Calculated properties

When YP [Fm-3m] is calculated with PBEsol, the volume is 22.0 Å3/atom. Measurements on it find a volume of 22.57 Å³/atom (diffraction).